Simulation summary

Formula & Symmetry & Case & experimental value & Functional & Remark & net spin moment [μB/atom] \\
\hline
Fe2RuPb & Fm-3m & - & - & AM05 & - & 1.5 \\
stannite Cu2CoSiS4 & - & biaxially strained by -0.8% in the (001) plane & - & DFT-r2SCAN & - & 0.0 \\
NiFe & P4/nmm & +2% biaxial strain in the (110) plane, other dimensions held & unstrained Fe0.5Ni0.5 (alloy, Fm-3m): saturation moment per atom = 1.65 μB (magnetisation) & WC & - & 1.6 \\
ZrMn6Ga6 & Immm & - & - & DFT-PBE & - & 0.7 \\
MgMn2F8 & I422 & - & - & DFT-r2SCAN & - & 0.0 \\
TaReS3Se & P3m1 & - & - & DFT (LDA) & - & 0.0 \\
W4VN5 & I4/m & in the Nb4VN5 lattice & - & DFT (LDA) & - & 0.2 \\
V2PBr & Amm2 & - & - & DFT-r2SCAN & - & 0.0 \\
B-phase VO2 & - & +2% (100) biaxial strain, out-of-plane dimension fixed & - & DFT-PBE & - & 0.3 \\
MnFeCo2Ni4 & Pmm2 & - & - & AM05 & - & 1.3 \\
Fe5Ni & Cmmm & at 7.5 GPa & - & LDA (VWN) & - & 2.0 \\
LuMn6Sn6 & P6/mmm & on the lattice of LuRe6Sn6 & - & DFT-r2SCAN & - & 1.5 \\
VNbO4 & Cmmm & - & - & DFT-PBEsol & - & 0.3 \\
MnGeO3 & R3c & P = 5 GPa & - & PBEsol+U & not the ground state & 1.0 \\
MgVB3O7 & Cmme & - & - & PBE+U & - & 0.0 \\
Mn3Ge & Pm-3m & - & Mn3Ge (D0_22, I4/mmm): saturation moment per atom = 0.23 μB (298 K, composition Mn3.4Ge) & DFT (LDA) & - & 1.2 \\
Ba3MnV2O9 & P63/mmc & - & - & PBE+U & - & 0.3 \\
NaV2O5 & Pmmn & started as Pmn21 & - & DFT-PBEsol & - & 0.1 \\
Rb2Fe3SnF12 & R-3m & - & - & PBE+U & - & 0.2 \\
CoZnO2 & P-6m2 & - & - & vdW-DF-cx & - & 0.8 \\
MnCoNi6 & P4/mmm & - & - & DFT (LDA) & - & 1.1 \\
CuVP2S6 & C2 & - & - & rev-vdW-DF2 & - & 0.2 \\
Co2Si & Fm-3m & - & - & RPBE & - & 0.3 \\
CrMnSe2 & P-3m1 & P = 5 GPa & - & DFT-PBE & not the ground state & 1.8 \\
Mn3GaN & Pm-3m & AFM stacking of FM (111) layers & - & DFT-PBE & - & 0.0 \\
MnCo8Ni & P3m1 & - & - & DFT-PBEsol & doubtful & 1.1 \\
double perovskite Ba2CoMoO6 & - & biaxially strained by +1% in the (001) plane & - & DFT-PBEsol & - & 0.3 \\
CoAg2Cu & Pmm2 & P = 9 GPa & - & DFT (LDA) & - & 0.4 \\
Sr2RuSnO6 & I4/m & +1.5% axial strain along [110] at fixed cross-section & - & DFT-PBE & not the ground state & 0.2 \\
Co2Au3In3 & P3m1 & +3% [0001] uniaxial strain & - & r2SCAN+rVV10 & - & 0.4 \\
Gd3Al5SnO14 & P321 & - & - & PBE+U & - & 0.9 \\
A15 V3Ga & Pm-3n & - & - & DFT-PBEsol & doubtful & 0.2 \\